compound & space group & system & method & average volume per atom [Å3/atom] & experiment \\
\hline
Ca4MnFe8O17 & C2 & - & PBE+U & 12.2 & - \\
L12 La$_{3}$In & - & +1% biaxial strain in the (110) plane & MACE-MPA-0 (machine-learned potential) & 33.2 & unstrained La3In (Pm-3m): volume 32.88 Å³/atom (diffraction) \\
Nb$_{2}$O$_{5}$ (niobium pentoxide) & Pmm2 & -1.6% biaxial strain in the (010) plane & PET-OMat-S (machine-learned potential) & 12.8 & unstrained Nb2O5 (C2/c): volume 11.91 Å³/atom (diffraction) \\
Pb-Sn compound Pb$_{3}$Sn & C2/m & - & WC & 29.6 & - \\